B19 VPt; DFT-r2SCAN; maximum local magnetic moment 1.39 Bohr magnetons; saturation magnetization 0.00 T; Fermi-level spin polarization magnitude 0.0 %; magnetic energy difference ΔE = E_other − EFM (lowest-energy other order) -113 meV per magnetic atom
Ti4Mo3Zn (space group R-3m); DFT-r2SCAN; maximum local magnetic moment 0.79 Bohr magnetons; saturation magnetization 0.33 T; Fermi-level spin polarization magnitude 0.0 %; magnetic energy difference ΔE = E_other − EFM (lowest-energy other order) 8 meV per magnetic atom
Sc2B (space group R-3m); DFT-r2SCAN (remark: the magnetic order is undecided); maximum local magnetic moment 0.44 Bohr magnetons; saturation magnetization 0.12 T; Fermi-level spin polarization magnitude 12 %; magnetic energy difference ΔE = E_other − EFM (lowest-energy other order) 3 meV per magnetic atom
AlCrO3 (space group R3c); DFT-r2SCAN; maximum local magnetic moment 2.45 Bohr magnetons; saturation magnetization 0.77 T; magnetic energy difference ΔE = E_other − EFM (lowest-energy other order) 8 meV per magnetic atom
LuUC2 (space group R-3m); DFT-r2SCAN; maximum local magnetic moment 0.89 Bohr magnetons; saturation magnetization 0.00 T; Fermi-level spin polarization magnitude 0.0 %; magnetic energy difference ΔE = E_other − EFM (lowest-energy other order) -7 meV per magnetic atom
Ga2CrS4 (space group C2/m); r2SCAN+rVV10; maximum local magnetic moment 3.27 Bohr magnetons; saturation magnetization 0.00 T; magnetic energy difference ΔE = E_other − EFM (lowest-energy other order) -22.7 meV per magnetic atom
AgCrGeS4 (space group P2/m); DFT-r2SCAN; maximum local magnetic moment 2.62 Bohr magnetons; saturation magnetization 0.00 T; magnetic energy difference ΔE = E_other − EFM (lowest-energy other order) -37.6 meV per magnetic atom
La2Br (space group P-3m1); r2SCAN+rVV10; maximum local magnetic moment 0.27 Bohr magnetons; saturation magnetization 0.08 T; Fermi-level spin polarization magnitude 11 %; magnetic energy difference ΔE = E_other − EFM (lowest-energy other order) 14.2 meV per magnetic atom
Li3CoF5 (space group P3); r2SCAN+U (remark: the magnetic order is undecided); maximum local magnetic moment 2.64 Bohr magnetons; saturation magnetization 0.14 T; magnetic energy difference ΔE = E_other − EFM (lowest-energy other order) -8 meV per magnetic atom
LaEu3Pd4 (space group Im-3m); DFT-r2SCAN; maximum local magnetic moment 6.79 Bohr magnetons; saturation magnetization 1.30 T; Fermi-level spin polarization magnitude 54 %; magnetic energy difference ΔE = E_other − EFM (lowest-energy other order) 7 meV per magnetic atom
Sc2TcPt (space group P4/mmm); DFT-r2SCAN (remark: the magnetic order is undecided); maximum local magnetic moment 0.32 Bohr magnetons; saturation magnetization 0.05 T; Fermi-level spin polarization magnitude 25 %; magnetic energy difference ΔE = E_other − EFM (lowest-energy other order) 3 meV per magnetic atom
Rb2Au (space group Fm-3m); DFT-r2SCAN; maximum local magnetic moment 0.08 Bohr magnetons; saturation magnetization 0.06 T; Fermi-level spin polarization magnitude 39 %; magnetic energy difference ΔE = E_other − EFM (lowest-energy other order) 38 meV per magnetic atom
UHf2C3 (space group Immm); DFT-r2SCAN; maximum local magnetic moment 0.55 Bohr magnetons; saturation magnetization 0.00 T; Fermi-level spin polarization magnitude 0.0 %; magnetic energy difference ΔE = E_other − EFM (lowest-energy other order) -9 meV per magnetic atom
Rb2GaCrI6 (space group P-1); DFT-r2SCAN; maximum local magnetic moment 3.24 Bohr magnetons; saturation magnetization 0.00 T; magnetic energy difference ΔE = E_other − EFM (lowest-energy other order) -27 meV per magnetic atom
Rh2Sn (space group Pnma); DFT-r2SCAN; maximum local magnetic moment 0.21 Bohr magnetons; saturation magnetization 0.08 T; Fermi-level spin polarization magnitude 21 %; magnetic energy difference ΔE = E_other − EFM (lowest-energy other order) 4 meV per magnetic atom
Ac3Al2S7 (space group P6_3); DFT-r2SCAN; maximum local magnetic moment 0.15 Bohr magnetons; saturation magnetization 0.00 T; Fermi-level spin polarization magnitude 0.0 %
Zr2CoAs2 (space group P63/mmc); DFT-r2SCAN; maximum local magnetic moment 0.93 Bohr magnetons; saturation magnetization 0.00 T; Fermi-level spin polarization magnitude 0.0 %; magnetic energy difference ΔE = E_other − EFM (lowest-energy other order) -6 meV per magnetic atom
C15 TiBe2; DFT-r2SCAN; maximum local magnetic moment 0.88 Bohr magnetons; saturation magnetization 0.44 T; Fermi-level spin polarization magnitude 43 %; magnetic energy difference ΔE = E_other − EFM (lowest-energy other order) 74 meV per magnetic atom
V2CN (space group R-3m); DFT-r2SCAN; maximum local magnetic moment 0.52 Bohr magnetons; saturation magnetization 0.00 T; Fermi-level spin polarization magnitude 0.0 %; magnetic energy difference ΔE = E_other − EFM (lowest-energy other order) -6 meV per magnetic atom
zinc-blende CoO (space group F-43m); DFT-r2SCAN; maximum local magnetic moment 2.28 Bohr magnetons; saturation magnetization 0.00 T; magnetic energy difference ΔE = E_other − EFM (lowest-energy other order) -140 meV per magnetic atom; vs measured: CoO (NaCl type): ordered moment 3.8 μB (for Co, low temperature, type 2 structure, moment 11.5 deg from [001], neutron diffraction)
YNb4TcRu4 (space group P4/mmm); DFT-r2SCAN (remark: the magnetic order is undecided); maximum local magnetic moment 0.25 Bohr magnetons; saturation magnetization 0.06 T; Fermi-level spin polarization magnitude 16 %; magnetic energy difference ΔE = E_other − EFM (lowest-energy other order) -1 meV per magnetic atom
CaY3 (space group Pm-3m); r2SCAN+rVV10 (remark: the magnetic order is undecided); maximum local magnetic moment 0.47 Bohr magnetons; saturation magnetization 0.00 T; Fermi-level spin polarization magnitude 0.0 %; magnetic energy difference ΔE = E_other − EFM (lowest-energy other order) -3.5 meV per magnetic atom
NiAs2O6 (space group P-31m); DFT-r2SCAN; maximum local magnetic moment 1.71 Bohr magnetons; saturation magnetization 0.00 T; magnetic energy difference ΔE = E_other − EFM (lowest-energy other order) -11 meV per magnetic atom; vs measured: ordered moment 2.11 μB (for Ni)
YbB2C2 (space group P4/mbm); DFT-r2SCAN (remark: the magnetic order is undecided); maximum local magnetic moment 0.32 Bohr magnetons; saturation magnetization 0.08 T; Fermi-level spin polarization magnitude 91 %; magnetic energy difference ΔE = E_other − EFM (lowest-energy other order) 0.0 meV per magnetic atom
TiCuBe2 (space group Fm-3m); r2SCAN+rVV10 (remark: the magnetic order is undecided); maximum local magnetic moment 0.25 Bohr magnetons; saturation magnetization 0.00 T; Fermi-level spin polarization magnitude 0.0 %; magnetic energy difference ΔE = E_other − EFM (lowest-energy other order) -2 meV per magnetic atom
GdMn2B6 (space group Immm); DFT-r2SCAN; maximum local magnetic moment 7.00 Bohr magnetons; saturation magnetization 0.00 T; Fermi-level spin polarization magnitude 0.0 %; magnetic energy difference ΔE = E_other − EFM (lowest-energy other order) -120 meV per magnetic atom
RbMnAs (space group P4/nmm); r2SCAN+rVV10; maximum local magnetic moment 4.09 Bohr magnetons; saturation magnetization 0.00 T; magnetic energy difference ΔE = E_other − EFM (lowest-energy other order) -354 meV per magnetic atom; vs measured: ordered moment 4.05 μB (powder, for Mn, 10.6 K, neutron diffraction)
KTi2OS2 (space group P4/mmm); DFT-r2SCAN; maximum local magnetic moment 0.66 Bohr magnetons; saturation magnetization 0.00 T; Fermi-level spin polarization magnitude 0.0 %; magnetic energy difference ΔE = E_other − EFM (lowest-energy other order) -8 meV per magnetic atom
PbCr2Se4 (space group P2/m); r2SCAN+rVV10; maximum local magnetic moment 2.96 Bohr magnetons; saturation magnetization 0.42 T; Fermi-level spin polarization magnitude 76 %; magnetic energy difference ΔE = E_other − EFM (lowest-energy other order) 6 meV per magnetic atom
NiTi2Te4 (space group C2/m); r2SCAN+rVV10; maximum local magnetic moment 0.53 Bohr magnetons; saturation magnetization 0.00 T; Fermi-level spin polarization magnitude 44 %
C15 TiCo2 (space group Fd-3m); DFT-r2SCAN; maximum local magnetic moment 1.54 Bohr magnetons; saturation magnetization 0.64 T; Fermi-level spin polarization magnitude 18 %
Ta4CoGe (space group I422); DFT-r2SCAN; maximum local magnetic moment 0.95 Bohr magnetons; saturation magnetization 0.00 T; Fermi-level spin polarization magnitude 0.0 %; magnetic energy difference ΔE = E_other − EFM (lowest-energy other order) -36 meV per magnetic atom